Calculated properties

[DFT-HSE06] orthorhombic InS in Pnnm: calculated VBM–CBM gap = 1.61 eV [lab value: band gap 2.07 eV (β, orthorhombic, indirect)]
[DFT-HSE06] Ba3MgO in Pm-3m: calculated VBM–CBM gap = 0.00 eV
[r²SCAN+D3(BJ)-ATM] ScPO3 in R3m: calculated VBM–CBM gap = 3.97 eV
[HSE03+SOC] Au4ZnGe2 in P4/mmm: calculated VBM–CBM gap = 0.00 eV
[DFT-r2SCAN] MgZnO2 in P4/nmm, at 4 GPa: calculated VBM–CBM gap = 2.80 eV [lab value: MgZnO2 (alloy, P63mc): band gap 4.5 eV (film)]
[GLLB-SC] cubic hafnium(IV) nitride, uniaxially strained by +1.5% along [110]: calculated VBM–CBM gap = 2.24 eV [lab value: unstrained Hf3N4 (I-43d): band gap 1.8 eV (at an unstated temperature, by x-ray absorption and emission)]
[DD-RSH-CAM] NaLiBe2Sb2 in P-3m1, +3.6% uniaxial strain along [11-20], other dimensions held: calculated VBM–CBM gap = 1.10 eV
[rSCAN] chalcopyrite zinc tin arsenide in I-42d, (001)-plane biaxial strain: -1%: calculated VBM–CBM gap = 0.30 eV [lab value: unstrained ZnSnAs2 (I-42d): band gap 0.75 eV]